Simulation summary

Formula; Space group; Case; measured; Method; Remark; top zone-centre optical mode [cm⁻¹]
YNiRh; P-6m2; -; -; MACE-MPA-0 (machine-learned potential); without LO-TO splitting; 235
Ba2WO5; Pnma; -; -; DFT-PBEsol; without LO-TO splitting; 829
Cu2In2S3Te; C2; +2.4% shear strain between [100] and [010]; -; PET-MAD-S 1.6+D3(BJ) (machine-learned potential); without LO-TO splitting; 312
strontium carbide; P42/mnm; -; SrC2 (I4/mmm): highest zone-centre phonon = 1850 cm⁻¹ (powder); vdW-DF3-opt1; without LO-TO splitting; 1907